{"formula": "BaF₆Sn", "sg": "R-3", "xc": "M06-2X", "calculated smallest direct gap [eV]": 11.72}
{"formula": "O₄SnZr", "sg": "I4₁/amd", "xc": "DFT-HSE06", "calculated smallest direct gap [eV]": 4.468}
{"formula": "AgLa₂OP₂", "sg": "C2/m", "xc": "HSE03", "calculated smallest direct gap [eV]": 0.510}
{"formula": "InAlS2", "sg": "Pnma", "case": "on the lattice of InAlSe2", "xc": "HSE12", "calculated smallest direct gap [eV]": 2.151}
{"formula": "SrSiF6", "sg": "R-3", "case": "on the lattice of CaSiF6", "xc": "DFT-HSE06", "calculated smallest direct gap [eV]": 10.20}
{"formula": "As₂B₅Bi₂Sb", "sg": "R3m", "case": "(0001) biaxial strain, ε = +2%", "xc": "r2SCAN+SOC", "remark": "doubtful: the gap is so narrow that the bands may be crossed or inverted", "calculated smallest direct gap [eV]": 0.056}
{"formula": "ordered Sn₀.₂Si₀.₈", "sg": "C2/m", "case": "lattice fixed to that of GeSi₄", "xc": "DFT-HSE06", "calculated smallest direct gap [eV]": 0.838}
{"formula": "Ag₂BaGeSSe₃", "sg": "P1", "case": "uniaxial [100] strain of -1%", "xc": "evGW0@r2SCAN", "calculated smallest direct gap [eV]": 1.658}
{"formula": "Mo₂S₂Se₄W", "sg": "Cm", "xc": "HSE06+D3(BJ)", "calculated smallest direct gap [eV]": 1.711}
{"formula": "AsH₄P₃Ra₄", "sg": "R3m", "xc": "DD-PBE0", "calculated smallest direct gap [eV]": 1.897}
{"formula": "MgCdSSe", "sg": "R3m", "case": "-1.5% biaxial strain in the (0001) plane", "xc": "DFT-HSE06", "calculated smallest direct gap [eV]": 2.287, "energy relative to the unstrained cell [meV/atom]": 3.807, "mean in-plane stress, positive in tension [GPa]": -1.483}
{"formula": "CdTe₆Zn₅", "sg": "Pmm2", "xc": "DFT-PBEsol", "calculated smallest direct gap [eV]": 1.062}
{"formula": "LiTiRhGe", "sg": "F-43m", "xc": "DFT-HSE06", "calculated smallest direct gap [eV]": 2.281}
{"formula": "C₃HfZr₂", "sg": "P3m1", "case": "(0001) biaxial strain, ε = +1.6%", "xc": "mTASK", "calculated smallest direct gap [eV]": 1.065}
{"formula": "AgAsCu₂Te₄", "sg": "I-42m", "case": "(001) biaxial strain, ε = +0.8%", "xc": "DFT-HSE06", "remark": "doubtful", "calculated smallest direct gap [eV]": 0.287}
{"formula": "Ag₂BiGaS₄", "sg": "I-4", "xc": "HSE12s", "calculated smallest direct gap [eV]": 2.440, "hole mass (harmonic mean over directions) [m_e]": 0.776}
{"formula": "SnO2", "sg": "I4/m", "measured": "SnO2 (P42/mnm): band gap = 3.6 eV (300 K, optical)", "xc": "DSH", "calculated smallest direct gap [eV]": 5.646}
{"formula": "ordered Cd₀.₇₅Hg₀.₂₅S₀.₅Te₀.₅", "sg": "P3m1", "case": "uniaxial [0001] strain of +2%", "xc": "DFT-r2SCAN", "remark": "doubtful: the gap is so narrow that the bands may be crossed or inverted", "calculated smallest direct gap [eV]": 0.024}
{"formula": "Hf₂S₃Se₃Zr", "sg": "P3m1", "case": "at 2 GPa", "xc": "HSE06+D3", "calculated smallest direct gap [eV]": 1.675}
{"formula": "Br₂CaCl₄SbTl", "sg": "C2", "case": "uniaxial [001] strain of -1.5%", "xc": "DD-r2SCANH", "calculated smallest direct gap [eV]": 4.924}
{"formula": "KZn2BS3Cl2", "sg": "R32", "xc": "DFT-HSE06", "calculated smallest direct gap [eV]": 4.317}
{"formula": "Cd₃STe₂", "sg": "Imm2", "case": "(001) plane strained biaxially by -3%, remaining dimensions unchanged", "xc": "DFT-HSE06", "calculated smallest direct gap [eV]": 1.470, "energy relative to the unstrained cell [meV/atom]": 18.45, "mean in-plane stress, positive in tension [GPa]": -3.317}
{"formula": "Mg3ZnO4", "sg": "C2/m", "case": "+0.75% biaxial strain in the (100) plane", "xc": "DFT-PBEsol", "calculated smallest direct gap [eV]": 3.569}
{"formula": "M'-O₄TaY", "sg": "P2/c", "case": "(010) biaxial strain, ε = -0.5%", "measured": "unstrained O4TaY (C2/c): optical gap = 5.0 eV (single crystal, absorption edge from Tauc plots of polarized transmittance)", "xc": "DFT-PBEsol", "calculated smallest direct gap [eV]": 4.442}